Calculated properties

r2SCAN+D3(BJ)-ATM gives a 2D sheet of monoclinic HfZrS4 (#10) (2-layer stack) an electron affinity of 5.25 eV.
LDA predicts that the (100) surface of YScAlN3 (C2/m) (9.6 Å film) has an electron affinity of 2.66 eV.
r2SCAN predicts that the trigonal SnSi5(11-20) surface (#156) (H-passivated thin film, t = 6.0 Å) has an electron affinity of 3.28 eV.
r2SCAN gives a film with its surfaces parallel to the (001) planes of CsI (around 12 Å in thickness) an electron affinity of 1.13 eV.
PBEsol gives the cubic Cs2SiF6(110) surface (#225) (thickness t = 12.5 Å) an electron affinity of 1.26 eV.
PBE predicts that the trigonal Ga3PAs2(11-20) surface (#156) (thickness t = 5.9 Å) has an electron affinity of 4.74 eV.
RPBE gives the (110) surface of zinc-blende CdTe (F-43m) (7.0 Å film) an electron affinity of 3.65 eV. Experimentally, CdTe (zinc blende, F-43m) has an electron affinity of 4.3 eV.
HSE06@PBE gives the (11-20) surface of CdZn2Se3 (P3m1) (8.3 Å film) an electron affinity of 3.92 eV.
HSE06 gives a sheet of InCl an electron affinity of 2.17 eV.
HSE06 predicts that the tetragonal PdF4(110) surface (#109) (thickness t = 9.3 Å) has an electron affinity of 8.76 eV.
r2SCAN predicts that a film with its surfaces parallel to the (11-20) planes of CsRbI2 (t_film ≈ 11 Å, surface ∥ parent {110}_cubic, outermost Rb → Tl) has an electron affinity of 1.65 eV.
LDA predicts that a 2D sheet of monoclinic AlSe (#12) (5-layer stack) has an electron affinity of 3.88 eV.
HSE06+D3(BJ) gives a sheet of Bi3SbTe6 (Cm) (1 layer) an electron affinity of 4.24 eV.
PBE predicts that the antifluorite Mg2Pb(111) surface (thickness t = 8.0 Å) has an electron affinity of 3.41 eV.
WC predicts that the rhombohedral Mg2Zn3S5(11-20) surface (#160) (thickness t = 3.9 Å) has an electron affinity of 2.90 eV.
PBE+D3(BJ) gives a sheet of gamma-InSe (R3m) (2 layers) an electron affinity of 4.61 eV. When InSe (layered, R3m) is measured, the electron affinity is 4.45 eV (few layers).